Computed values

1. NaLuTe2 (space group R-3m): GGA-PBE volume 31.1 Å³/atom
2. KTaF6 (space group No. 163): r²SCAN volume 21.1 Å³/atom
3. BaSrBiFeO6 (space group No. 216): r2SCAN+U volume 13.7 Å³/atom
4. LaAuSb2 (space group No. 129): r²SCAN volume 26.5 Å³/atom; vs experimental value: volume = 25.66 Å³/atom (diffraction)